{"compound": "YbCrTeO6", "space_group": "P-31c, No. 163", "method": "r²SCAN+U", "calculated E_g [eV]": 0.36}
{"compound": "BC4N", "space_group": "P3m1, No. 156", "method": "hybrid DFT (HSE06)", "calculated E_g [eV]": 4.18}
{"compound": "germanium telluride", "space_group": "P63mc, No. 186", "measured": "GeTe (amorphous): optical gap 0.7 eV (amorphous)", "method": "hybrid DFT (HSE06)", "calculated E_g [eV]": 0.00}
{"compound": "K2Hg3Se4", "space_group": "C222, No. 21", "method": "hybrid DFT (HSE06)", "calculated E_g [eV]": 0.97}
{"compound": "Na2Mg3Cl8", "space_group": "R-3m, No. 166", "method": "DFT (r2SCAN)", "calculated E_g [eV]": 5.96}
{"compound": "CuBS2", "space_group": "Pna21, No. 33", "measured": "CuBS2 (I-42d): band gap 3.61 eV (powder, UV-Vis diffuse reflectance)", "method": "hybrid DFT (HSE06)", "calculated E_g [eV]": 3.30}
{"compound": "YNbO4", "space_group": "P2/c", "measured": "YNbO4 (monoclinic fergusonite, C2/c): band gap 4.55 eV (powder, UV-vis diffuse reflectance)", "method": "hybrid DFT (HSE06)", "calculated E_g [eV]": 4.98}
{"compound": "La3Mg2SbO9", "space_group": "P1, No. 1", "method": "hybrid DFT (HSE06)", "calculated E_g [eV]": 4.92}
{"compound": "LiAuCl2", "space_group": "Ibam, No. 72", "method": "r²SCAN+rVV10", "calculated E_g [eV]": 2.16}
{"compound": "BaSr2F6", "space_group": "Immm, No. 71", "method": "PBE0", "calculated E_g [eV]": 9.55}
{"compound": "AgMnO2", "space_group": "C2/m, No. 12", "measured": "band gap 1.43 eV (powder, indirect optical transition)", "method": "r²SCAN+U+rVV10", "calculated E_g [eV]": 1.09}
{"compound": "Ba2YGaTe5", "space_group": "P-1, No. 2", "measured": "Ba2YGaTe5 (Cmc21): band gap 1.08 eV (powder, diffuse reflectance)", "method": "hybrid DFT (HSE06)", "calculated E_g [eV]": 1.67}
{"compound": "PdPt2S6", "space_group": "P-1, No. 2", "method": "HSE06+D3", "calculated E_g [eV]": 1.70}
{"compound": "Ag2CuNbSe4", "space_group": "I222", "method": "hybrid DFT (HSE06)", "calculated E_g [eV]": 1.60}
{"compound": "YPd3S4", "space_group": "Pm-3n, No. 223", "method": "hybrid DFT (HSE06)", "calculated E_g [eV]": 0.00}
{"compound": "potassium pentavanadate", "space_group": "P31m, No. 157", "method": "r²SCAN+rVV10", "calculated E_g [eV]": 2.45}
{"compound": "Cs3NbSn3Sb2", "space_group": "Cmcm, No. 63", "method": "DFT (r2SCAN)", "calculated E_g [eV]": 0.00}
{"compound": "CsGaCl4", "space_group": "I-4", "method": "DD-r²SCANH with spin-orbit coupling", "calculated E_g [eV]": 8.05}
{"compound": "Mg4SiN4", "space_group": "P-43m, No. 215", "method": "hybrid DFT (HSE06)", "calculated E_g [eV]": 2.79}
{"compound": "HfTi2O6", "space_group": "P-31m, No. 162", "method": "r²SCANh", "calculated E_g [eV]": 4.01}
{"compound": "Ti2Co4HgSn", "space_group": "R-3m, No. 166", "method": "DFT (r2SCAN)", "calculated E_g [eV]": 0.00}
{"compound": "NaPS3", "space_group": "C2221", "method": "hybrid DFT (HSE06)", "calculated E_g [eV]": 3.72}
{"compound": "MgB2O4", "space_group": "I-4", "method": "hybrid DFT (HSE06)", "calculated E_g [eV]": 8.60}
{"compound": "ZnInGaTe4", "space_group": "I-4", "method": "DFT (r2SCAN)", "calculated E_g [eV]": 1.43}
{"compound": "Na2PbP4O12", "space_group": "P4/nbm, No. 125", "method": "hybrid DFT (HSE06)", "calculated E_g [eV]": 6.56}
{"compound": "Na5Mn4O10", "space_group": "P1, No. 1", "method": "r²SCAN+U", "calculated E_g [eV]": 1.75}
{"compound": "RbBaCuO2", "space_group": "Cmcm", "system": "no spin", "method": "DFT (r2SCAN)", "calculated E_g [eV]": 2.19}
{"compound": "NaLi2Be2H7", "space_group": "I4/mmm, No. 139", "method": "DFT (r2SCAN)", "calculated E_g [eV]": 2.50}
{"compound": "Na2SnTeO6", "space_group": "P21/c, No. 14", "method": "hybrid DFT (HSE06)", "calculated E_g [eV]": 3.00}
{"compound": "AgBiSnSe3", "space_group": "P3m1, No. 156", "method": "hybrid DFT (HSE06)", "calculated E_g [eV]": 0.46}
{"compound": "Sr5Pb2S2I10", "space_group": "P3m1, No. 156", "method": "r²SCAN+rVV10", "calculated E_g [eV]": 1.85}
{"compound": "rubidium calcium bromide", "space_group": "Pnma, No. 62", "method": "DD-r²SCANH with spin-orbit coupling", "calculated E_g [eV]": 7.51}